Calculated properties

compound  space group  system  functional  volume [A^3/atom]  experiment
rhombohedral ZnHfP₂  R3m  -  DFT-PBEsol  22.0  -
Sn2GeSi5  Cmm2  -  DFT-PBEsol  23.6  -
Zr₂InC MAX phase  -  (0001) biaxial strain, ε = +1.5%  DFT (r2SCAN)  18.8  -
B2 CoFe  Pm-3m  -  RPBE  11.9  volume = 11.66 Å³/atom (diffraction)
trigonal VTaNbC₃  P3̄m1  P3̄m1-ordered, unlike-pair fraction 0%  PET-MAD-S 1.6 (machine-learned potential)  10.5  -
hexagonal Y₂InAs₃  P6̄m2  -  DFT-PBEsol  23.9  -
Na3ScF2Cl4  I4/mmm  -  DFT (r2SCAN)  29.8  -
Zn3Sb2S2Cl8  C2/m  -  PET-MAD-S 1.6 (machine-learned potential)  24.2  -
tetragonal Sr₂TiRuO₆  P4/mmm  under 10 GPa  MACE-MPA-0 (machine-learned potential)  11.8  -
orthorhombic BaSrZr₂O₆  Pmm2  -  MACE-MPA-0 (machine-learned potential)  15.1  -
monoclinic MgMnO₂  C2/m  -  rigid-ion Morse (force field)  10.2  -
hexagonal Sn₃As₄  P6₃/m  -  DFT (LDA)  30.6  -
CdZnSSe  P3m1  -  DFT-PBEsol  23.5  -
beta-SiBr₄  -  -  DFT (LDA)  30.0  volume = 33.91 Å³/atom (147 K, diffraction)
tetragonal Y₂Cr₂O₃S₃  P4̄m2  -  DFT-PBEsol  15.7  -
SrPbRu2O6  P4/mmm  -  LAK  12.8  -